DFT results

Q: What does rVV10 give for ZrPt2S2Te4 (space group P3m1, trigonal) (at 0.5 gigapascals)?
A: The atomic volume is 24.9 Å³ per atom.

Q: What does vdW-DF3-opt1 give for FeGaGe (space group P4/nmm, tetragonal)?
A: The atomic volume is 14.1 Å³ per atom.

Q: What does OFR2 give for HfZrIr4Ga2 (space group Cmmm)?
A: The atomic volume is 15.5 Å³ per atom.

Q: What does DFT (r2SCAN) give for VRh (space group Pmma, orthorhombic) (keeping the CrRh lattice)?
A: The lowest q = 0 optical phonon frequency ν_opt (minus sign if imaginary) is 68.14 1/cm.

Q: What does r2SCAN+D3(BJ)+SOC give for InGa3AsSb3 (space group R3m, rhombohedral) (-4.5% (0001) biaxial strain, out-of-plane dimension fixed)?
A: The theoretical E_gap is 0.00 eV.

Q: What does DFT (r2SCAN) give for silver aluminium selenide (space group P-4m2, tetragonal) ((001)-plane biaxial strain: +1.5%) (remark: without LO-TO splitting)?
A: The highest-frequency Γ mode without LO–TO splitting is 384 1/cm.

Q: What does DFT (r2SCAN) give for La2Br4ICl (space group Amm2, orthorhombic) ([010], [100] shear strain component = +3.6%) (remark: without LO-TO splitting)?
A: The highest-frequency Γ mode without LO–TO splitting is 214 1/cm.

Task: estimate the DFT-PBEsol result for Ba2NiAgAs2 (space group P-6m2, hexagonal).
Answer: elastic stiffness constant C33 86.20 GPa, elastic stiffness constant C44 29.78 GPa, in-plane Drude plasma frequency 3.691 eV, direction-averaged ρλ 28.01 10⁻¹⁶ Ω m², resistivity–mean free path product in the basal plane 18.93 10⁻¹⁶ Ω m² and Voigt-Reuss-Hill Poisson ratio ν_VRH 0.287

Task: estimate the r2SCAN+rVV10 result for PbSnSe2 (space group Cm, monoclinic).
Answer: cell length a 7.228 angstrom, b lattice parameter 4.175 angstrom, unit-cell parameter c 8.013 angstrom, volumetric mass density 6.967 g cm⁻³, average nearest-neighbor distance 2.885 angstrom and mean interatomic distance between selenium and its 3 nearest neighbouring atoms 2.885 angstrom

Q: What does DFT (LDA) give for rock-salt InN (space group Fm-3m) (remark: without LO-TO splitting)?
A: The highest-frequency Γ mode without LO–TO splitting is 288 1/cm.
Measurements on InN (F-43m) find a highest zone-centre phonon of 457 cm⁻¹ (film, Raman scattering).

Task: estimate the r2SCAN+D3(BJ) result for beta-vanadium(V) oxide ((001)-plane biaxial strain: +1.2%).
Answer: lowest q = 0 optical phonon frequency ν_opt (minus sign if imaginary) 93.72 1/cm

Task: estimate the DFT (r2SCAN) result for BiGaSeO6 (space group P312, trigonal).
Answer: lowest q = 0 optical phonon frequency ν_opt (minus sign if imaginary) 95.62 1/cm, relative permittivity ε_r (electronic contribution, averaged over directions) 5.002, polarization-averaged long-wavelength refractive index 2.236 and birefringence (n_e − n_o) 0.042

Task: estimate the DFT-PBEsol result for ScAg3As2O8 (space group C2/m, monoclinic) (+3% [010] uniaxial strain).
Answer: ΔE vs. the undeformed cell 4.087 meV/atom and uniaxial stress (tension positive) 3.321 GPa

Task: estimate the DFT (LDA) result for Rb2AsCl5 (space group I4mm, tetragonal).
Answer: lowest q = 0 optical phonon frequency ν_opt (minus sign if imaginary) 36.93 1/cm

Q: What does HSE12s give for LaCuGa2 (space group R-3m)?
A: The theoretical E_gap is 0.00 eV.

Task: estimate the DFT-PBEsol result for indium(I) selenide (space group Cmcm, orthorhombic).
Answer: density of states within about 0.2 eV of the Fermi energy 0.264 states/eV per atom

Task: estimate the BEEF-vdW result for WTaSi2 (space group P-6m2) (remark: without LO-TO splitting).
Answer: highest-frequency Γ mode without LO–TO splitting 420 1/cm

Task: estimate the DFT (LDA) result for ScZr2Al (space group P4/mmm, tetragonal).
Answer: theoretical E_gap 0.00 eV

Q: What does SCAN+rVV10 give for fluorite-type chromium dioxide?
A: The maximum spin magnetic moment on a single atom is 2.232 μB.

Task: estimate the PET-OMat-S (machine-learned potential) result for NbAg3 (space group P4/nmm, tetragonal).
Answer: arithmetic mean of the Voigt and Reuss shear moduli 21.21 GPa, VRH Young's modulus 59.55 GPa, elastic stiffness constant C11 115.9 GPa, elastic stiffness constant C12 113.3 GPa, elastic stiffness constant C13 85.83 GPa and elastic stiffness constant C33 127.6 GPa

Q: What does DFT (LDA) give for Cu3Ga2Al (space group P4/mmm) (on the lattice of Ni3Ga2Al)?
A: The theoretical E_gap is 0.00 eV.

Task: estimate the DFT-PBEsol result for Ca2AuZn6 (space group P-3m1).
Answer: lowest q = 0 optical phonon frequency ν_opt (minus sign if imaginary) 75.95 1/cm

Task: estimate the DFT (r2SCAN) result for Tl2PbI4 (space group C2/m, monoclinic) (remark: without LO-TO splitting).
Answer: highest-frequency Γ mode without LO–TO splitting 98 1/cm

Task: estimate the DFT (LDA) result for BaSnO3 (space group Pnma) (remark: doubtful: it includes the strain energy of another functional's geometry).
Answer: ΔE_f -2.44 eV atom⁻¹

Task: estimate the QSGW result for ZrSnO4 (space group Cmmm, orthorhombic).
Answer: theoretical E_gap 5.16 eV

Q: What does HISS give for AgCu (space group Pm-3m, cubic) (keeping the PdCu lattice)?
A: The density of states within about 0.2 eV of the Fermi energy is 0.245 states/eV per atom and the Fermi velocity averaged over the Fermi surface is 12.54 10⁵ m/s.

Task: estimate the vdW-DF3-opt2 result for Sn4S5 (space group I4/m) (+2.4% biaxial strain in the (110) plane).
Answer: atomic volume 25.2 Å³ per atom

Task: estimate the hybrid DFT (HSE06) result for ZrAgGa2 (space group P4/mmm).
Answer: ΔE_f -0.44 eV atom⁻¹

Task: estimate the optB86b-vdW result for Ti3Pd (space group Pm-3n).
Answer: density of states within about 0.4 eV of the Fermi energy 1.339 states/eV per atom

Task: estimate the PBEsol+DMFT result for In2TaNbO8 (space group P2).
Answer: largest long-lived d-shell local moment in the paramagnetic state 0.050 μB and maximum equal-time d-shell moment 1.355 μB

Task: estimate the DFT (LDA) result for Cu2AgAu (space group P2/m, monoclinic).
Answer: theoretical E_gap 0.00 eV

Task: estimate the hybrid DFT (HSE06) result for LuRh3B2 (space group P6/mmm).
Answer: ΔE_f -0.89 eV atom⁻¹